We ran WC on spinel ZnIn2O4 (Fd-3m, #227) (uniaxial [001] strain of +1.2%) and found that its cell volume per atom is 13.0 A^3/atom. We ran DFT (PBE) on orthorhombic ScNi2Cu4 (Pnma, #62) and found that its cell volume per atom is 13.2 A^3/atom. We ran RPBE+D3 on rhombohedral InGaSeTe (R3m, #160) (-1.2% (0001) biaxial strain) and found that its cell volume per atom is 30.2 A^3/atom. When trigonal Au7Ag3Sn2Bi3 (P3m1, #156) (under 4.5 GPa pressure) is calculated with optB88-vdW, the cell volume per atom is 22.6 A^3/atom. When orthorhombic ThPd (Pnma, #62) (+1% (001) biaxial strain) is calculated with SevenNet-0 (machine-learned potential), the cell volume per atom is 24.7 A^3/atom. When unstrained ThPd (Pnma) is measured, the volume is 24.25 Å³/atom (diffraction). When orthorhombic Ag2GaAlS4 (Ama2, #40) is calculated with DFT (PBEsol), the cell volume per atom is 21.0 A^3/atom. We ran DFT (PBEsol) on wurtzite LiF (P6_3mc, #186) and found that its cell volume per atom is 10.0 A^3/atom. Measurements on LiF (Fm-3m) find a volume of 8.17 Å³/atom (diffraction). When tetragonal Sr2TiNbO6 (P4/mmm, #123) (-2% (001) biaxial strain) is calculated with RPBE, the cell volume per atom is 12.7 A^3/atom. We ran DFT (PBE) on zinc-blende GaBi (F-43m, #216) and found that its cell volume per atom is 33.5 A^3/atom. We ran DFT (PBE) on monoclinic GeHf2N4 (Pm, #6) and found that its cell volume per atom is 15.0 A^3/atom. We ran MACE-MPA-0 (machine-learned potential) on monoclinic Ta2Nb2Mo2C3 (C2/m, #12) (+1.5% (001) biaxial strain) and found that its cell volume per atom is 13.7 A^3/atom. When layered perovskite Sr2RuO4 (I4/mmm) (-4.5% biaxial strain in the (001) plane) is calculated with DFT (PBEsol), the cell volume per atom is 12.4 A^3/atom. When unstrained Sr2RuO4 (I4/mmm) is measured, the volume is 13.63 Å³/atom (295 K, diffraction). When hexagonal RhCu (P-6m2, #187) is calculated with SevenNet-l3i5 (machine-learned potential), the cell volume per atom is 13.3 A^3/atom. When orthorhombic Nb2ZrMoO8 (Pmm2, #25) is calculated with DFT (PBEsol), the cell volume per atom is 10.3 A^3/atom. When rhombohedral K3SbSe4 (R3c, #161) is calculated with DFT (PBE), the cell volume per atom is 34.2 A^3/atom. In experiments on it, the volume is 31.74 Å³/atom (diffraction). We ran PBE+D3 on rutile ZnF2 (P4_2/mnm, #136) and found that its cell volume per atom is 11.9 A^3/atom. When it is measured, the volume is 11.56 Å³/atom (diffraction). When orthorhombic CuGaAl (Fmmm, #69) is calculated with SevenNet-l3i5 (machine-learned potential) (remark: doubtful: it relaxed to a cell whose proportions differ from the given one's by over 8%), the cell volume per atom is 15.3 A^3/atom. When cubic Ag (Fm-3m, #225) is calculated with AM05, the cell volume per atom is 16.8 A^3/atom. When it is measured, the volume is 17.06 Å³/atom (diffraction). We ran DFT (PBEsol) on rhombohedral BiAlO3 (-2.25% (0001) biaxial strain) and found that its cell volume per atom is 10.6 A^3/atom. We ran rev-vdW-DF2 on trigonal Ge2SbScS5 (P3m1, #156) and found that its cell volume per atom is 21.4 A^3/atom. When tetragonal SnPb3Se3Te (P4mm, #99) is calculated with rev-vdW-DF2, the cell volume per atom is 30.2 A^3/atom. When rhombohedral ZnWO3 (R-3c, #167) is calculated with MACE-MPA-0 (machine-learned potential) (remark: doubtful: it relaxed to a cell whose proportions differ from the given one's by over 8%), the cell volume per atom is 11.9 A^3/atom. We ran DFT (PBEsol) on ZrTiSe4 (P-4m2) (at 2 GPa) and found that its cell volume per atom is 21.5 A^3/atom. Experiment gives ZrTiSe4 (P2/m) at ambient pressure a volume of 23.13 Å³/atom (diffraction). We ran DFT (PBE) on Co2Pt2SiGe (P-6m2) (remark: doubtful) and found that its cell volume per atom is 13.6 A^3/atom. We ran DFT (PBEsol) on lisitsynite (KBSi2O6) (uniaxial [001] strain of +1.5%) and found that its cell volume per atom is 12.4 A^3/atom. When unstrained KBSi2O6 (P212121) is measured, the volume is 12.23 Å³/atom (diffraction). When trigonal Cu2AlGaS4 (P-3m1, #164) is calculated with r2SCAN meta-GGA, the cell volume per atom is 18.9 A^3/atom. We ran DFT (PBE) on Ga2AlP3 (P3m1) and found that its cell volume per atom is 20.9 A^3/atom. When NiPt (P-3m1) is calculated with DFT (PBEsol), the cell volume per atom is 13.1 A^3/atom. When SnWO5 (I4mm) is calculated with DFT (PBEsol), the cell volume per atom is 18.7 A^3/atom. When CsCl-type SiRu (Pm-3m, #221) (-0.8% (001) biaxial strain) is calculated with PET-OMat-S (machine-learned potential), the cell volume per atom is 12.5 A^3/atom. We ran rigid-ion Morse (force field) on orthorhombic SnGeSi2O8 (Imm2, #44) (-2% (001) biaxial strain) and found that its cell volume per atom is 9.3 A^3/atom. When trigonal RuCoIrSi6 (P3m1, #156) is calculated with PET-OMat-S (machine-learned potential), the cell volume per atom is 14.6 A^3/atom.